crystal; space group; system; measured; functional; result
TiCu; Amm2, no. 38; -; TiCu (P4/mmm): volume = 14.08 Å³/atom (diffraction); LDA; volume per atom 13 Å³/atom
MoAg; Cmmm, no. 65; +1.2% uniaxial strain along [100]; -; PBEsol; "lattice parameter a 3.451 Å; unit cell dimension b 3.980 Å; cell parameter along the c axis 4.585 Å; volumetric mass density 10.75 g/cm^3; average distance from each atom to its closest neighbor 2.634 Å; distance from silver to the closest atom in its first coordination shell 2.634 Å"
1T-NbTe2; P-3m1, no. 164; -; -; r²SCAN; "Fermi-level density of states 0.616 states/eV per atom; mean magnitude of the group velocity on the Fermi surface 4.827 10⁵ m/s"
FeGe2; P4/mmm, no. 123; -; -; MACE-MPA-0 (machine-learned potential); "modulus of rigidity (Hill average) 63.67 GPa; VRH Young's modulus 165.5 GPa; single-crystal elastic constant C11 196.4 GPa; single-crystal elastic constant C12 92.57 GPa; single-crystal elastic constant C13 98.86 GPa; single-crystal elastic constant C33 289.2 GPa"
MnNi3; Pm-3m, no. 221; +1.6% biaxial strain in the (110) plane, other dimensions held; -; MACE-MPA-0 (machine-learned potential); "strain energy per atom 8.043 meV per atom; mean in-plane normal stress in the tension-positive convention 6.726 GPa"
ZrSi3O8; P-4m2; -3% biaxial strain in the (001) plane; -; PBEsol; calculated lowest direct bandgap 4.519 eV
YScSi2O7; C2/m, no. 12; -; -; WC; calculated lowest direct bandgap 4.414 eV
TiRu2Al; Fm-3m; on the lattice of TiNi2Al; -; PBEsol; incompressibility 344 GPa
MoS2; -; 2D sheet, +0.8% biaxial strain in its plane; -; PBEsol; "average distance from each atom to its closest neighbor 2.397 Å; thickness excluding van der Waals radii 3.102 Å; distance from molybdenum to the closest atom in its first coordination shell 2.397 Å; longest Mo bond length in the first coordination shell 2.397 Å"
ordered In0.8Ga0.2Sb; Imm2, no. 44; +3.6% shear strain between [010] and [100]; unstrained In0.8Ga0.2Sb (alloy, F-43m): band gap = 0.23 eV (polycrystal, 300 K, electrical and optical); PBEsol; calculated band gap E_g 0.0 eV
In4V2O7; P-3m1, no. 164; -; -; PBE; average electron effective mass 0.85 m0
Li2VSe2; P-4m2, no. 115; +4.5% shear strain between [001] and [100]; -; PBEsol; "average distance from each atom to its closest neighbor 2.522 Å; distance from selenium to the closest atom in its first coordination shell 2.501 Å; longest Se bond length in the first coordination shell 2.615 Å"
Ba2PCl; R-3m, no. 166; -; -; PET-OMat-S (machine-learned potential); lowest Γ-point phonon frequency excluding acoustic modes (imaginary reported as negative) 69.27 cm^-1
ZnWO4; F-43m, no. 216; on the lattice of ZnTeO4; -; HSE06@PBE; calculated band gap E_g 6.7 eV
TiTaO4; Pmn2_1, no. 31; -2% biaxial strain in the (100) plane; -; LAK; magnetization M 0.1 μ_B/atom
TiSi; Cmmm, no. 65; -; TiSi (Pnma): Young's modulus = 214.84 GPa; PBEsol; "density of states within about 0.2 eV of the Fermi energy 0.540 states/eV per atom; mean magnitude of the group velocity on the Fermi surface 4.404 10⁵ m/s; modulus of rigidity (Hill average) 60.00 GPa; VRH Young's modulus 158.1 GPa; ν_VRH 0.317; polycrystalline longitudinal elastic wave velocity v_l 7.080 km/s"